Computed values

Compound & Space group & Case & Method & Remark & Result & measured \\
\hline
CaMoN$_{2}$ & No. 186 & - & r2SCAN & - & cell volume per atom 11 Å3/atom & - \\
Os2Ir3Be4 & I4/mmm & - & r2SCAN & - & cell volume per atom 11 Å3/atom & - \\
LuCo$_{2}$Al & No. 225 & - & r2SCAN & - & cell volume per atom 14 Å3/atom & - \\
Re4CoIr & Amm2 & - & r2SCAN & - & highest magnetic moment on any atom 1.13 Bohr magnetons; saturation magnetisation μ_0M_s 0.00 T; absolute spin polarisation at the Fermi level 0.0 %; energy change from FM to the most stable non-FM ordering -8 meV per magnetic atom & - \\
YNi12 & I4/mmm & transition: Curie & PBE force theorem, mean field & - & mean-field Curie temperature from the magnetic force theorem 253 K & - \\
HoCuF$_{4}$ & No. 65 & - & r²SCAN+rVV10 & - & mass density 6.43 g/cm3; energy above the lowest-energy combination of other phases 213 meV per atom & - \\
NaPS3 & Cc & - & r2SCAN & - & net magnetic moment μ 0.0 Bohr magnetons per atom & - \\
OsSi2 & Cmce & - & HSE06 & - & calculated minimum direct band gap 1.56 eV & - \\
CoAl3O6 & R3 & - & PBEsol, at 300 K with vibrations & - & finite-temperature volume V at 300 K (DFT-PBEsol, vibrations included) 8.63 Å3/atom & - \\
CuTa3S6 & C2/m & - & PET-MAD, harmonic (on a structure that the potential relaxed and DFT didn't) & - & wavenumber of the lowest-lying q = 0 optical phonon computed with an ML potential (negative for an unstable mode) 21 cm^-1; highest Γ-point phonon frequency without LO-TO splitting (machine-learning potential) 446 cm^-1; lowest cell-doubling zone-boundary phonon frequency (MLIP, imaginary modes shown as negative) 3 cm^-1; imaginary soft-mode frequency from an ML potential (most negative value, 0 if none) 0 cm^-1; upper limit of the phonon spectrum predicted by an ML potential 446 cm^-1; first moment of the normalised phonon DOS from a machine-learned potential 224 cm^-1 & - \\
Ag$_{2}$ScCrO$_{4}$ & No. 166 & - & r²SCAN+U & the magnetic order is undecided & highest magnetic moment on any atom 2.52 Bohr magnetons; saturation magnetisation μ_0M_s 0.34 T; energy change from FM to the most stable non-FM ordering 0.0 meV per magnetic atom & - \\
AlBO$_{2}$F$_{2}$ & No. 62 & - & PBE0 & - & calculated E$_{gap}$ 9.3 eV & - \\
Cs$_{2}$MnPdCl$_{6}$ & No. 123 & - & r²SCAN+U & - & ΔE$_{f}$ -1.6 eV per atom & - \\
Ruddlesden–Popper Li$_{2}$SrTa$_{2}$O$_{7}$ & No. 139 & - & r²SCAN+rVV10 & - & cell volume per atom 12 Å3/atom & volume 11.83 Å³/atom (diffraction) \\
HgCH$_{4}$ & No. 11 & - & r²SCAN+D4 & - & calculated minimum direct band gap 3.42 eV & - \\
SiB$_{4}$N$_{5}$ & No. 5 & - & PBE & - & net magnetic moment μ 0.0 Bohr magnetons per atom & - \\
SrNiTeO$_{6}$ & No. 182 & - & r²SCAN+U & - & mass density 5.17 g/cm3; energy above the lowest-energy combination of other phases 1 meV per atom & - \\
CoTiO2(OH)3 & P1 & compare: mixture & RPBE & - & RPBE band gap 1.15 eV & - \\
RbCuCoF$_{7}$ & No. 7 & - & r²SCAN+U & - & ΔE$_{f}$ -2.2 eV per atom & - \\
EuAl$_{2}$ & No. 227 & - & r2SCAN & - & highest magnetic moment on any atom 6.86 Bohr magnetons; saturation magnetisation μ_0M_s 0.00 T; absolute spin polarisation at the Fermi level 0.0 %; energy change from FM to the most stable non-FM ordering -13 meV per magnetic atom & - \\
YMo$_{2}$Si$_{2}$C & No. 123 & - & r2SCAN & - & modulus of rigidity 88.4 GPa; Young's modulus 229 GPa & - \\
2H-TaTe2 & P63/mmc & - & r²SCAN+rVV10 & - & cell volume per atom 28 Å3/atom & TaTe2 (C2/m): volume 26.32 Å³/atom (diffraction) \\
MnOsAs & No. 189 & - & PBE & - & ΔE$_{f}$ 0.1 eV per atom & - \\
Ra2NdBiO6 & C2/m & - & HSE06 & 4f levels left out & calculated E$_{gap}$ 3.7 eV & - \\
Ni$_{6}$Ge$_{2}$Si & No. 189 & - & PBE & - & cell volume per atom 12 Å3/atom & - \\
V4NiP & I422 & - & r2SCAN & - & mass density 6.52 g/cm3; atomisation energy per atom 4.97 eV per atom; DOS at the Fermi level 0.828 per eV per atom & - \\
alpha-CdSO4 & Pmn21 & - & r²SCAN+rVV10 & - & net magnetic moment μ 0.0 Bohr magnetons per atom & - \\
CaAl$_{2}$ThO$_{6}$ & No. 31 & - & PBE & - & ΔE$_{f}$ -3.2 eV per atom & - \\
MnVF$_{6}$ & No. 14 & - & r2SCAN & - & cell volume per atom 13 Å3/atom & - \\
Na$_{2}$Fe$_{5}$F$_{12}$ & No. 2 & - & r²SCAN+U & the magnetic order is undecided & highest magnetic moment on any atom 3.45 Bohr magnetons; saturation magnetisation μ_0M_s 0.88 T; energy change from FM to the most stable non-FM ordering 0.0 meV per magnetic atom & - \\
MnNi$_{2}$Be$_{2}$ & No. 123 & - & r2SCAN & - & mass density 6.55 g/cm3; atomisation energy per atom 4.37 eV per atom; DOS at the Fermi level 0.375 per eV per atom & - \\
Sr2Lu6O11 & P1 & - & r2SCAN & - & cell volume per atom 14 Å3/atom & - \\